## Sr2MgP2 (Cmc21)
r²SCAN+rVV10 results
remark: without LO-TO splitting
highest-frequency Γ mode without LO–TO splitting: 330 cm-1

## alpha-AgF₄K₂
r2SCAN results
remark: has imaginary modes; without LO-TO splitting
highest-frequency Γ mode without LO–TO splitting: 418 cm-1

## triclinic AgF₆Mo (#2)
r²SCAN+U results
remark: without LO-TO splitting
highest-frequency Γ mode without LO–TO splitting: 653 cm-1

## orthorhombic Ba₂C₂F₃GdO₆ (#60)
r2SCAN results
remark: without LO-TO splitting
highest-frequency Γ mode without LO–TO splitting: 1584 cm-1

## monoclinic Ag₃AsO₄ (#15)
r2SCAN results
remark: without LO-TO splitting
highest-frequency Γ mode without LO–TO splitting: 803 cm-1

## AgSb2O6 (C2/m)
r2SCAN results
remark: has imaginary modes; without LO-TO splitting
highest-frequency Γ mode without LO–TO splitting: 664 cm-1

## tetragonal GeHf₃ (#86)
r2SCAN results
remark: without LO-TO splitting
highest-frequency Γ mode without LO–TO splitting: 229 cm-1

## monoclinic B₆Dy₄O₁₅ (#15)
r2SCAN results
remark: without LO-TO splitting
highest-frequency Γ mode without LO–TO splitting: 1203 cm-1

## rhombohedral BrF₆K (#166)
r2SCAN results
remark: has imaginary modes; without LO-TO splitting
highest-frequency Γ mode without LO–TO splitting: 566 cm-1
measured: BrF6K (R-3): highest zone-centre phonon = 566 cm⁻¹ (powder, Raman spectroscopy at room temperature)

## Ba2ZrTiO6 (Fm-3m)
r2SCAN results
remark: without LO-TO splitting
highest-frequency Γ mode without LO–TO splitting: 779 cm-1

## cubic As₄Na₈Ti (#227)
r2SCAN results
remark: without LO-TO splitting
highest-frequency Γ mode without LO–TO splitting: 317 cm-1

## rhombohedral CN₂OSr₂ (#166)
r2SCAN results
remark: without LO-TO splitting
highest-frequency Γ mode without LO–TO splitting: 2135 cm-1

## Mn3AuN (Pm-3m)
r2SCAN results
remark: without LO-TO splitting
highest-frequency Γ mode without LO–TO splitting: 600 cm-1

## orthorhombic As₂Cs₂Pd (#63)
r²SCAN+rVV10 results
remark: without LO-TO splitting
highest-frequency Γ mode without LO–TO splitting: 291 cm-1

## YInO3 (P63/mmc)
r2SCAN results
remark: has imaginary modes; without LO-TO splitting
highest-frequency Γ mode without LO–TO splitting: 633 cm-1
measured: YInO3 (P63cm): highest zone-centre phonon = 611 cm⁻¹ (powder, 295 K, Raman)

## C8H16CuN2O5 (Pmmn)
r²SCAN+rVV10 results
remark: has imaginary modes; without LO-TO splitting
highest-frequency Γ mode without LO–TO splitting: 3404 cm-1

## tetragonal Ge₂MgO₇Sr₂ (#113)
r2SCAN results
remark: without LO-TO splitting
highest-frequency Γ mode without LO–TO splitting: 861 cm-1

## Ba2InNbO6 (P4/mmm)
r2SCAN results
remark: has imaginary modes; without LO-TO splitting
highest-frequency Γ mode without LO–TO splitting: 741 cm-1

## trigonal Co₃GaMn₂ (#164)
r2SCAN results
remark: without LO-TO splitting
highest-frequency Γ mode without LO–TO splitting: 285 cm-1

## monoclinic CaO₆V₂ (#12)
r2SCAN results
remark: without LO-TO splitting
highest-frequency Γ mode without LO–TO splitting: 1001 cm-1
measured: highest zone-centre phonon = 958 cm⁻¹ (powder, Raman spectroscopy)

## monoclinic AuO₈RbSe₂ (#12)
r2SCAN results
remark: without LO-TO splitting
highest-frequency Γ mode without LO–TO splitting: 975 cm-1

## CrMoO4F (P4/nmm)
r²SCAN+U results
remark: has imaginary modes; without LO-TO splitting
highest-frequency Γ mode without LO–TO splitting: 974 cm-1

## CaAu2O4 (I41/a)
r2SCAN results
remark: without LO-TO splitting
highest-frequency Γ mode without LO–TO splitting: 625 cm-1

## orthorhombic AgInO₄Pd (#74)
r2SCAN results
remark: without LO-TO splitting
highest-frequency Γ mode without LO–TO splitting: 568 cm-1

## WN2 (P6422)
r2SCAN results
remark: without LO-TO splitting
highest-frequency Γ mode without LO–TO splitting: 1199 cm-1

## Cr2VS4 (Cm)
r2SCAN results
remark: without LO-TO splitting
highest-frequency Γ mode without LO–TO splitting: 375 cm-1

## trigonal AlLaO₈V₂ (#164)
r2SCAN results
remark: has imaginary modes; without LO-TO splitting
highest-frequency Γ mode without LO–TO splitting: 979 cm-1

## orthorhombic ordered Ba₀.₇₅Ca₀.₂₅S (#65)
r²SCAN+rVV10 results
remark: without LO-TO splitting
highest-frequency Γ mode without LO–TO splitting: 257 cm-1

## rhombohedral Ba₃LaO₁₂Ta₃ (#160)
r2SCAN results
remark: has imaginary modes; without LO-TO splitting
highest-frequency Γ mode without LO–TO splitting: 855 cm-1

## hexagonal K₂O₃Pb (#193)
r2SCAN results
remark: without LO-TO splitting
highest-frequency Γ mode without LO–TO splitting: 482 cm-1

## rhombohedral ordered W₀.₂₅Mo₀.₇₅ (#166)
r2SCAN results
remark: without LO-TO splitting
highest-frequency Γ mode without LO–TO splitting: 274 cm-1

## triclinic F₆MnMo (#2)
r²SCAN+U results
remark: without LO-TO splitting
highest-frequency Γ mode without LO–TO splitting: 621 cm-1